DFT results

r2SCAN predicts that Hf3Sc4O12 (P-1, no. 2) has a formation enthalpy of -3.8 eV/atom.

r2SCAN predicts that InZn2SbO6 (R3, no. 146) has a volume per atom of 11 Å^3/atom.

G0W0 with spin-orbit coupling gives pucherite (bismuth vanadate) a calculated Eg of 3.8 eV.

r2SCAN predicts that a (311)-oriented surface of D03-ordered triiron aluminide has a workfunction of 4.0 eV.

the study of doping limits (r2SCAN, against HSE06's band edges) gives BiAl(BO3)2 (R-3) a p-type doping limit above the VBM of 0.91 eV and an n-type doping limit below the CBM of 1.94 eV.

r2SCAN gives a (116)-oriented surface of ThCr2Si2-type Ni2CeAs2 a specific surface energy of 0.9 J m-2.

G0W0 with spin-orbit coupling gives CdMg2Se3 (Cc, no. 9) a calculated Eg of 3.4 eV.

the study of a defect (r2SCAN, against HSE06's band edges) predicts that a N_i center in CuGe12Si16P3 (P1, no. 1) has a defect formation energy for a midgap Fermi level, minimized over the allowed atomic chemical potentials of 2.94 eV.

PBEsol predicts that a (10-12)-oriented surface of InY2 (P6_3/mmc, no. 194) has a workfunction of 3.5 eV.

r2SCAN predicts that a dilute W impurity in ZrHf3N (Cm, no. 8) has a dissolution energy of tungsten of 1.36 eV, a tungsten solution energy E_sol at saturation of 1.59 eV and a lattice volume change per dissolved tungsten atom of -9.2 Å³.

r2SCANh gives Zn16Ge8Si7BN32 (P1, no. 1) a volume per atom of 11 Å^3/atom.

r2SCAN gives Y5Ga3 (P63/mcm) a Wulff shape elongation of 1, an equilibrium crystal shape (ECS) flatness of 1.14, a largest {hkl} Wulff area fraction of 31 %, a ⟨γ⟩_Wulff of 1.13 J m-2, a formation energy at a particle size of 5 nm of -0.352 eV/atom and a sphericity of the Wulff shape of 0.97.

the study of a defect (r2SCAN, along one configuration coordinate) gives a Sb_Si center in BeMgSi2P4 (I-4, no. 82) a full width at half-maximum (FWHM) of the defect-related PL band at 300 K of 0.29 eV and a Huang–Rhys parameter S of the defect center of 7.0.

r2SCAN predicts that Cu2Mg2Sr (C2/m, no. 12) has a volume per atom of 23 Å^3/atom.

r2SCAN predicts that ScZn2SbO6 (R3, no. 146) has a density of 5.89 g/cm^3, an energy relative to competing phases of 8 meV per atom and an atomisation energy per atom of 4.84 eV/atom.

r2SCAN predicts that Sc3BiS6 (Pnma, no. 62) has a magnetization M of 0.0 μB/atom.

DD-r2SCANH gives Heusler TiFe2Si a calculated Eg of 1.1 eV. In experiments on TiFe2Si (full Heusler L2_1, Fm-3m), the band gap is 0.4 eV (film, 300 K, optical absorption).

r2SCAN gives Rb2Ir3O8 (R-3m) (remark: the magnetic order is undecided) a maximum on-site magnetic moment of 0.39 μ_B, a magnetic polarization J of 0.00 T, an absolute DOS spin polarization at EF of 0.00 % and an energy gain of the FM state over the most stable alternative spin configuration of -1 meV per magnetic atom.

HSE06 gives CaS3O10 (P2_1/c, no. 14) a calculated Eg of 7.3 eV.

r2SCAN+rVV10 predicts that beta-NaFeO2-type zinc germanium nitride has a density of 6.09 g/cm^3, an energy relative to competing phases of -238 meV per atom and an atomisation energy per atom of 4.21 eV/atom.

r2SCAN+rVV10 predicts that TaIn15As16 (I-43m) (remark: the magnetic order is undecided) has a maximum on-site magnetic moment of 0.89 μ_B, a magnetic polarization J of 0.03 T, an absolute DOS spin polarization at EF of 86 % and an energy gain of the FM state over the most stable alternative spin configuration of -1 meV per magnetic atom.

r2SCAN predicts that a (112)-oriented surface of Bi3Ca5O (I4/mcm, no. 140) has a workfunction of 3.0 eV.

HSE06 predicts that Cu3(AsO4)2 (copper(II) arsenate) (P-1, no. 2) has a formation enthalpy of -1.1 eV/atom. Experimentally, Cu3(AsO4)2 (P21/c) has a formation enthalpy of -1522.6 kJ/mol (298 K).

r2SCAN gives CuPt2Fe (I4/mmm, no. 139) a maximum on-site magnetic moment of 3.45 μ_B, a magnetic polarization J of 0.86 T, an absolute DOS spin polarization at EF of 30 % and an energy gain of the FM state over the most stable alternative spin configuration of 108 meV per magnetic atom.